[DFT-PBEsol] ordered Sn0.5Ge0.5C in Cm, no. 8: one-third of the trace of the high-frequency dielectric tensor = 8.854, zero-frequency electronic refractive index (directional average) = 2.976
[DFT-PBE] (111)-oriented α-Sn surface in Fd-3m, no. 227, film thickness: 11.3 Å, termination: H: E_vac − E_VBM = 4.4 eV
[r²SCAN+rVV10] Hf2Zr3TiN6 in P3m1, no. 156, O_{N} (site 6 of 6), doped with 16.7% oxygen: D(E) averaged from about 0.4 eV below to about 0.4 eV above E_F = 0.336 states/eV per atom
[PBE0] KLuS2 in R-3m: theoretical largest E_g near the Fermi energy = 4.080 eV, theoretical occupied-unoccupied gap = 4.080 eV; vs experimental value: optical gap = 4.03 eV (at room temperature, by photoluminescence excitation, on Eu-doped single-crystalline platelets)